DFT results

With MACE-MPA-0 (machine-learned potential), we obtain for manganese trifluoride (No. 221) an average volume per atom of 15 Å3/atom. When MnF3 (C2/c) is measured, the volume is 12.55 Å³/atom (diffraction).